First-principles data

| crystal | space group | case | functional | remark | mean atomic volume [Å^3/atom] | experimental value |
|---|---|---|---|---|---|---|
| C10H7F2N3O | P-1 | at 2 GPa | rVV10 | - | 9.0 | C10H7F2N3O (P-1) at ambient pressure: volume = 10.66 Å³/atom (294 K, diffraction) |
| Lu4InGaN2 | P-6m2 | - | r2SCAN+SOC | - | 18.5 | - |
| SrAg4 | I4/mmm, No. 139 | -1.6% (100) biaxial strain | DFT-PBEsol | - | 22.2 | - |
| TiPt7 | P-6m2 | - | DFT-PBEsol | - | 15.0 | - |
| D03 Fe3Ge | - | under uniaxial strain of +1.5% in the [111] direction | DFT-PBEsol | - | 11.3 | unstrained Fe3Ge (P63/mmc): volume = 12.21 Å³/atom (diffraction) |
| Ca5Au4Mg | P4/mmm, No. 123 | - | SevenNet-0 (machine-learned potential) | - | 25.7 | - |
| NbMn2Te6 | C2/m, No. 12 | - | r2SCAN+rVV10 | doubtful: it relaxed to a cell whose proportions differ from the given one's by over 8% | 27.1 | - |
| RaO | P63mc | - | PET-MAD-S 1.6 (machine-learned potential) | - | 28.4 | - |
| fcc elemental silver | - | +0.75% (110) biaxial strain | MS-B86bl | - | 17.3 | unstrained Ag (Fm-3m): volume = 16.87 Å³/atom (diffraction) |
| Na3Ba3Sb2Bi | P-62m | - | DFT (LDA) | - | 33.4 | - |
| TaPd6Zn | P4/mmm, No. 123 | at p = 12 GPa | PET-OMat-S (machine-learned potential) | - | 14.4 | - |
| HfTi4N5 | I4/mmm | - | GFN1-xTB (tight binding) | - | 9.4 | - |
| C28H15N5 | P-1, No. 2 | at p = 2 GPa | rVV10 | - | 9.2 | C28H15N5 (P-1) at ambient pressure: volume = 10.91 Å³/atom (293 K, diffraction) |
| Pd3Co3Ni | I4mm | - | DFT-PBEsol | - | 12.3 | - |
| VPt3 | Pmmn, No. 59 | - | DFT-PBEsol | - | 14.4 | VPt3 (Pm-3m): volume = 14.49 Å³/atom (diffraction) |
| SnMg2F6 | P-62m, No. 189 | - | DFT-PBEsol | - | 13.5 | - |